First-principles data

| Formula | Space group | Case | measured | Functional | Remark | Result |
|---|---|---|---|---|---|---|
| Ti3AlC | Pm-3m | +2.4% biaxial strain in the (001) plane | - | LDA | without LO-TO splitting | highest phonon wavenumber at q = 0 (without LO–TO splitting) 750 1/cm |
| CaTlN | P4/nmm | - | - | PBEsol | - | calculated electronic band gap 0.0 eV |
| Y2PtAg | Amm2 | - | - | r²SCAN | - | near-Fermi-level density of states (DOS, window half-width ≈ 0.2 eV) 0.604 states/eV per atom; average electron speed at the Fermi level 4.485 10⁵ m/s; free-carrier plasma energy averaged over all directions 4.047 eV; orientation-averaged ρλ product 16.49 10⁻¹⁶ Ω m² |
| AgInSn | Ima2 | - | - | vdW-DF-C09 | - | near-Fermi-level density of states (DOS, window half-width ≈ 0.2 eV) 0.410 states/eV per atom |
| MgZnAl | P-62m | - | - | LDA | - | calculated electronic band gap 0.0 eV |
| Na3AgBr3I | Pm-3m | - | - | SG4 | doubtful | directionally averaged hole effective mass (harmonic mean) 0.618 mₑ |
| ordered MoSi0.5Ge1.5 | Amm2 | - | - | PET-MAD-S 1.6 (machine-learned potential) | - | minimum optical phonon frequency ω_min at the Γ point (imaginary modes negative) 158.1 1/cm |
| rock-salt ZnTe | Fm-3m | - | - | TM | - | near-Fermi-level density of states (DOS, window half-width ≈ 0.2 eV) 0.486 states/eV per atom; average electron speed at the Fermi level 6.359 10⁵ m/s |
| Ti3O | Cmmm | - | Ti3O (P-31c): volume = 13.72 Å³/atom (diffraction) | HSE06 | - | cell volume per atom 13 A^3/atom |
| CoPtCu | P4/nmm | - | - | MACE-MPA-0 (machine-learned potential) | - | elastic tensor component C44 108.0 GPa; Voigt-Reuss-Hill Poisson ratio ν_VRH 0.306; longitudinal acoustic velocity (polycrystalline average) 4.734 km/s; transverse sound velocity v_t of the polycrystalline aggregate 2.501 km/s; Debye temperature from elastic constants 353.4 K |
| NbPt2Ni | C2/m | - | - | SevenNet-l3i5 (machine-learned potential) | - | cell volume per atom 15 A^3/atom |
| Ba2Ag5BiSe5S | Cm | - | - | DD-RSH-CAM+SOC | - | calculated E_g^dir 1.532 eV |